First-principles data

RPA@r²SCAN run on TiNbS (space group P4/nmm, No. 129) finished: enthalpy of formation = -1.03 eV atom⁻¹
PET-OMat-S (machine-learned potential) run on CoNi5 (space group P-62m, No. 189) finished: enthalpy of formation = 0.01 eV atom⁻¹
AM05 run on TiRu2Al5 (space group Cm, No. 8) (remark: doubtful: it includes the strain energy of another functional's geometry) finished: enthalpy of formation = -0.30 eV atom⁻¹
r²SCAN+rVV10 run on Cr3MnSe8 (space group R-3m) finished: enthalpy of formation = -0.65 eV atom⁻¹
r²SCAN+rVV10 run on C12H10I2ZnN2O4 (space group P-1) (remark: doubtful: it includes the strain energy of another functional's geometry) finished: enthalpy of formation = -0.40 eV atom⁻¹
rVV10 run on C18H19I2FeN6O3S2 (space group Cc, No. 9) (remark: doubtful: the run may have ended in a false, metastable or unconverged electronic or spin state) finished: enthalpy of formation = -0.18 eV atom⁻¹
rVV10 run on Ag2IrBr6 (space group R-3, No. 148) finished: enthalpy of formation = -0.56 eV atom⁻¹
rev-vdW-DF2 run on ZrNb5C4 (space group P3m1) (remark: doubtful: it includes the strain energy of another functional's geometry) finished: enthalpy of formation = -0.46 eV atom⁻¹
r²SCAN run on InMnVH6 (space group P312) (remark: doubtful: the cell isn't fully relaxed) finished: enthalpy of formation = 0.16 eV atom⁻¹
GGA-PBEsol run on LaFeIrAsP (space group C222, No. 21) finished: enthalpy of formation = -0.86 eV atom⁻¹
PET-MAD-S 1.6+D3(BJ) (machine-learned potential) run on beta-InSe (space group P63/mmc, No. 194), started as P63/mmc finished: enthalpy of formation = -0.67 eV atom⁻¹; vs experiment: InSe (R3m): formation enthalpy -118 kJ/mol (at 298 K)
LDA run on Pb3Zn3Se5Te (space group P3m1, No. 156) finished: enthalpy of formation = -0.33 eV atom⁻¹